Computed values

Task: estimate the DFT (r2SCAN) result for the gold bromide AuBr (space group No. 225) (remark: doubtful).
Answer: atomic volume 24 Å³/atom
When AuBr (I41/amd) is measured, the volume is 27.85 Å³/atom (diffraction).